| formula | space group | system | functional | remark | result | experiment |
|---|---|---|---|---|---|---|
| TiSiO4 | Cmmm | +0.8% uniaxial strain along [100] | HSE | - | calculated band gap 2.6 eV | - |
| IrBi3 | Im-3 | - | PET-OMat-S (machine-learned potential) | - | volume 30 Å³/atom | - |
| Ni3Pt | No. 44 | - | GGA-PBEsol | - | density 13.10 g/cm³; mean distance to the nearest neighbour 2.515 Å; lattice constant a 2.615 Å; lattice constant b 8.266 Å; lattice constant c 4.353 Å; mean distance from the Ni site to its 12 nearest neighbours 2.552 Å | - |
| TiMoCo3Al3 | No. 166 | - | SCAN | doubtful: it includes the strain energy of another functional's geometry | formation energy -0.3 eV/atom | - |
| ScCu2InO4 | No. 164 | biaxial ε∥ = -3%, (0001) plane | HSEsol | - | calculated band gap 1.9 eV | - |
| LiMnVF6 | No. 102 | - | GGA-PBEsol | - | formation energy -2.7 eV/atom | - |
| ZrSi | No. 221 | - | PW91 | - | volume 18 Å³/atom | ZrSi (Cmcm): volume 17.49 Å³/atom (diffraction) |
| Ca2BiTaO6 | No. 123 | - | GGA-PBE | - | density 6.154 g/cm³; mean distance to the nearest neighbour 2.228 Å; lattice constant a 4.245 Å; lattice constant c 8.477 Å; mean distance from the Ca site to its 12 nearest neighbours 3.005 Å | - |
| GeTiO4 | No. 65 | in the GeSiO4 lattice | GGA-PBE | - | calculated band gap 1.5 eV | - |
| tetragonal perovskite PbTiO3 | - | biaxial ε∥ = -1%, (001) plane | GGA-PBEsol | - | static dielectric constant 51 | unstrained PbTiO3 (perovskite, P4mm): static permittivity 200 (approximate value) |
| Pb2GeSi | No. 12 | in the Sn2GeSi lattice | vdW-DF-cx | - | calculated band gap 0.0 eV | - |
| rock-salt BaS | No. 225 | - | GGA-PBE | without LO-TO splitting | highest zone-center phonon 137 cm-1 | highest zone-centre phonon 150 cm⁻¹ (infrared reflection TO mode) |
| Co4GeSi3 | No. 146 | biaxial ε∥ = +1%, (0001) plane | GGA-PBE | - | volume 11 Å³/atom | - |
| WMoS2Se2 | P-6m2 | at 4 GPa | SevenNet-l3i5+D3(BJ) (machine-learned potential) | - | lowest optical phonon at the zone centre (negative if imaginary) 26.04 cm⁻¹ | - |
| Ge4NF4Cl | No. 8 | - | rVV10 | - | electron effective mass 0.60 m_e | - |
| GeZr3O8 | No. 115 | - | r²SCAN | - | calculated band gap 1.4 eV | - |